| crystal | symmetry | case | method | remark | cell volume per atom [Å3/atom] | experiment |
|---|---|---|---|---|---|---|
| IrRhZnGa | F-43m | +3% biaxial strain in the (110) plane | DFT-r2SCAN | - | 13.9 | - |
| AlNb<sub>3</sub> | P4/mmm | - | r2SCAN+rVV10 | - | 17.3 | - |
| H<sub>4</sub>NNaS<sub>4</sub>W | I-4 | - | r2SCAN+D3(BJ) | - | 18.3 | - |
| YAu2Ge2 | I4/mmm | at 3 GPa | HSEsol | - | 18.7 | - |
| AgTiZr<sub>2</sub> | Cmmm | - | PET-MAD-S 1.6 (machine-learned potential) | - | 20.4 | - |
| Li2O | Fm-3m | +0.8% uniaxial strain along [110] | MS-PBEl | - | 8.2 | unstrained Li2O (Fm-3m): volume = 8.22 Å³/atom (diffraction) |
| O<sub>2</sub>Sr | Cmcm | -3% [100] uniaxial strain | r2SCAN+D4 | - | 17.0 | unstrained O2Sr (I4/mmm): volume = 13.76 Å³/atom (diffraction) |
| ordered TiPtNiIn<sub>0.5</sub>Al<sub>0.5</sub> | P-4m2 | under 3 GPa | vdW-DF3-opt2 | - | 14.4 | - |
| AgInSiTe<sub>4</sub> | I-4 | - | r2SCAN+D3(BJ) | - | 31.6 | - |
| Ba<sub>3</sub>N<sub>2</sub>OZn | P4/mmm | - | PET-OMAD-S (machine-learned potential) | - | 21.6 | - |
| CuGaSe<sub>2</sub> | P3m1 | - | DFT-HSE06 | - | 22.4 | CuGaSe2 (I-42d): volume = 21.76 Å³/atom (293 K, diffraction) |
| GaMg<sub>6</sub>Zn | I4/mmm | - | DFT-r2SCAN | - | 20.3 | - |
| ZrAgInAl | Pmmm | - | optB88-vdW | - | 19.5 | - |
| Mg<sub>5</sub>N<sub>2</sub>Sb<sub>2</sub>Sr | I4/mmm | - | DFT (LDA) | - | 17.5 | - |
| At<sub>2</sub>Cd | R-3m | - | optB88-vdW | - | 40.9 | - |
| Hf2O | P-3m1 | - | DFT-r2SCAN | - | 15.2 | - |
| CaCuSiY | F-43m | - | r2SCAN+rVV10 | - | 21.4 | - |
| BCNb<sub>2</sub> | Amm2 | - | WC | - | 10.7 | - |
| AuInS<sub>2</sub> | R-3m | - | PET-OMAD-S (machine-learned potential) | - | 23.4 | - |
| CoLaZn | P-6m2 | - | LAK | doubtful: a missing or small moment may come from starting with too little spin, or none | 22.0 | - |
| Mn<sub>7</sub>Pd | Fm-3m | (001) plane strained biaxially by -2% | SevenNet-l3i5 (machine-learned potential) | - | 11.1 | - |
| BiNbTiV | I4/mmm | (100) plane strained biaxially by +1% | DFT-r2SCAN | - | 18.4 | - |
| Ga<sub>3</sub>VZr<sub>2</sub> | R-3m | - | DFT-HSE06 | - | 17.3 | - |
| CuH<sub>6</sub>IrK<sub>2</sub> | P-3m1 | - | rev-vdW-DF2 | - | 13.7 | - |
| ordered Mg<sub>0.5</sub>Hg<sub>0.5</sub>Se | I-42d | - | PET-OMat-S (machine-learned potential) | - | 28.8 | - |
| C<sub>6</sub>Hf<sub>5</sub>Nb | P-3m1 | - | DFT-HSE06 | - | 12.2 | - |
| BiOSe | I4/mmm | - | MACE-MPA-0 (machine-learned potential) | - | 21.2 | - |
| Al<sub>3</sub>In<sub>3</sub>NP<sub>5</sub> | P3m1 | +1.5% [1-100] uniaxial strain | CHGNet 0.3.0 (machine-learned potential) | - | 21.6 | - |
| O<sub>2</sub>Pd | P-3m1 | - | rVV10 | doubtful: it relaxed to a cell whose proportions differ from the given one's by over 8% | 11.6 | - |
| Na<sub>2</sub>O<sub>4</sub>U | I4/mmm | - | r2SCAN-L | - | 15.6 | Na2O4U (Pccn): volume = 14.49 Å³/atom (diffraction) |
| Bi<sub>2</sub>CeLi<sub>3</sub> | P-3m1 | (10-10) plane strained biaxially by +1.5% | DFT-r2SCAN | - | 24.7 | unstrained Bi2CeLi3 (P-3m1): volume = 23.63 Å³/atom (200 K, diffraction) |
| PbSe2 | I4/mcm | at 1 GPa | DFT-r2SCAN | - | 26.8 | - |